DFT results

At the PBE0@PBE level, MgCdGeSiO6 (R3) (+1.5% biaxial strain parallel to (0001)) shows a theoretical minimum vertical band gap of 5.563 eV.
At the GGA-PBE level, Ga3AlPAs3 (Cm) shows a cell parameter a of 13.33 Å, a lattice parameter b of 4.021 Å, a unit cell dimension c of 6.963 Å, a calculated density of 4.445 g/cc, a mean nearest-neighbor separation of 2.437 Å and an angle β between the conventional lattice vectors a and c of 100.0 deg.
At the r2SCAN+D3(BJ) level, InAlSb2 (P-4m2) (at 8 GPa) shows a lowest zone-centre optic mode frequency (negative when imaginary) of 30.96 1/cm.
According to GGA-PBEsol, a sheet of InTaS2Se2 (remark: doubtful) has an E_vac − E_VBM of 5.7 eV.
At the SevenNet-l3i5+D3(BJ) (machine-learned potential) level, wurtzite ZnO (P6_3mc) shows a lowest zone-centre optic mode frequency (negative when imaginary) of 88.26 1/cm.
According to GGA-PBEsol, calcite-type VBO3 (-0.5% biaxial strain parallel to (0001)) has a magnetic moment per atom of 0.4 μ_B/atom. Measurements on unstrained VBO3 (R-3c) find a saturation moment per atom of 0.362 μB (single crystal, static magnetisation).
According to WC, MgHgF3 (Pm-3m) has an atomic volume of 13 Å3/atom.
According to SevenNet-l3i5 (machine-learned potential), ZrVMo2 (P2/m) (remark: without LO-TO splitting) has a highest optical phonon frequency at Γ of 265 1/cm.